Simulation summary

## tetragonal TiCo2Al3 (space group P4/mmm), neutral Ti-on-Co antisite, supercell size: 24 atoms
DFT (r2SCAN) results
DOS near EF (about ±0.4 eV): 0.628 states/eV per atom

## orthorhombic Cu2Pd4AuSn (space group Amm2)
BLYP results
remark: doubtful: it includes the strain energy of another functional's geometry
ΔE_mix vs. P-6m2 Cu6AuSn and P-6m2 Pd6AuSn: -90.45 meV per atom

## Sr2Sc2CuAgTe6 (space group Amm2)
PET-OMAD-S (machine-learned potential) results
speed of sound (shear waves, polycrystal): 1.769 km/s
Debye temperature from elastic constants: 195.3 K

## hexagonal Zr4ZnInC2 (space group P-6m2), (11-20) face, slab thickness = 5.0 Å
hybrid DFT (HSE06) results
calculated bandgap: 0.00 eV

## triclinic In5AlAs6 (space group P-1), neutral As-on-Al antisite, supercell size: 48 atoms
DFT-LDA results
DOS near EF (about ±0.4 eV): 0.493 states/eV per atom

## orthorhombic YZr2Ga (space group Cmcm), (010) face, slab thickness = 10.3 Å
DFT-LDA results
remark: doubtful: it includes the strain energy of another functional's geometry
γ_surf: 1.01 J m-2

## monoclinic Mn2Zn5 (space group C2/c)
PBEsol+DMFT results
remark: not the ground state
largest screened d-shell local moment in the paramagnetic phase: 3.114 Bohr magnetons
maximum short-time (τ = 0) d-shell moment: 3.317 Bohr magnetons

## ZrTi6N7 (space group I4/mmm), Cl substituting for N (site 1 of 4), 7.14% Cl
r2SCAN+rVV10 results
DOS near EF (about ±0.4 eV): 0.411 states/eV per atom

## Sc2TiO5 (space group Cmcm), (001) surface, 10.0 Å film
hybrid DFT (HSE06) results
⟨dNN⟩: 1.914 Å
slab thickness d between the centres of the outermost atoms: 8.063 Å
shortest interatomic contact: 1.731 Å

## trigonal Mo2C (space group P-31m), Hf replacing Mo, 1/18 substitution
PET-MAD-S 1.6 (machine-learned potential) results
substitutional energy: -1.29 eV

## tetragonal Ba4SnP (space group P4/mmm)
r2SCAN+SOC results
DOS near EF (about ±0.2 eV): 0.589 states/eV per atom

## hexagonal ZrCu3 (space group P6_3/mmc), (0001) face, slab thickness = 8.4 Å
DFT (PBEsol) results
E_vac − EF: 4.33 eV

## tetragonal Mn4FeNi5 (space group P4/mmm), (110) face, slab thickness = 7.7 Å
hybrid DFT (HSE06) results
remark: doubtful
E_vac − EF: 3.95 eV

## HfIrCu4 (space group F-43m), Nb substituting for Hf, 1 in 4
r2SCAN+SOC results
substitutional energy: 0.73 eV

## orthorhombic Sc2S3 (space group Fddd), (010) face, slab thickness = 7.7 Å
r2SCAN+rVV10 results
EA: 4.27 eV

## Co2FeAl (space group Fm-3m), Sb substituting for Fe, 1 in 8
optB88-vdW results
remark: doubtful: it includes the strain energy of another functional's geometry
substitutional energy: 1.37 eV

## tetragonal LaAg3Al (space group I4mm), (100) face, slab thickness = 4.3 Å
DFT (r2SCAN) results
remark: doubtful
DOS near EF (about ±0.2 eV): 0.776 states/eV per atom

## rhombohedral Li2TeI6 (space group R-3)
HSE12s results
calculated bandgap: 2.71 eV

## orthorhombic Ta5W (space group Cmmm), (010) face, slab thickness = 6.9 Å
hybrid DFT (HSE06) results
calculated bandgap: 0.00 eV

## tetragonal Sr2SnO4 (space group P4_2/ncm)
HISS results
calculated largest gap near EF: 5.624 eV
calculated ε(lowest unoccupied) − ε(highest occupied): 5.624 eV
measured: Sr2SnO4 (Cmce): optical gap 4.6 eV (roughly, at an unstated temperature, by optical absorption)

## tetragonal Au3AgIn5 (space group I-4m2), (100) face, slab thickness = 4.6 Å
DFT (PBEsol) results
γ_surf: 0.66 J m-2

## trigonal MgBeZn2Te4 (space group P3m1), (11-20) face, slab thickness = 10.6 Å
HISS results
EA: 2.86 eV

## delta-AuSn (space group P63/mmc), Cd substituting for Au, 1 in 16
hybrid DFT (HSE06) results
substitutional energy: 0.51 eV

## tetragonal Ti2C (space group I4_1/amd), Au replacing Ti, 1/16 substitution
HISS results
DOS near EF (about ±0.4 eV): 0.431 states/eV per atom

## tetragonal CoMg2In2 (space group P4/mmm)
rVV10 results
remark: doubtful: the cell and its end members may not have kept one structure
ΔE_mix vs. Pm-3m CoIn4 and Pm-3m CoMg4: -32.94 meV per atom

## tetragonal Ni3AgAl4 (space group P4/mmm)
GAM results
DOS near EF (about ±0.4 eV): 0.362 states/eV per atom

## rhombohedral KNa2SbCl6 (space group R3), neutral Cl self-interstitial, supercell size: 30 atoms
DFT (PBEsol) results
maximum displacement of a host atom from its unrelaxed position: 1.484 Å

## orthorhombic IrSbS (space group Pca2_1), (010) face, slab thickness = 12.0 Å
r2SCAN+rVV10 results
ionisation energy: 5.02 eV

## tetragonal Sc4CoNi3 (space group P4/mmm), Al replacing Ni (site 2 of 2), 1/12 substitution
MS-B86bl results
remark: doubtful
total spin magnetic moment of the cell: 1.9 Bohr magnetons

## tetragonal MgSc2Co (space group P4/mmm), (110) face, slab thickness = 4.4 Å
HISS results
magnetic moment per atom: 0.25 μB per atom

## orthorhombic-I HfO2 (space group Pbca), (010) surface, 5.0 Å film
hybrid DFT (HSE06) results
⟨dNN⟩: 1.990 Å
slab thickness d between the centres of the outermost atoms: 4.160 Å
shortest interatomic contact: 1.938 Å

## MgCd3Te4 (space group P-43m), Sb substituting for Te, 1 in 16
AM05 results
remark: doubtful: it includes the strain energy of another functional's geometry
substitutional energy: 1.85 eV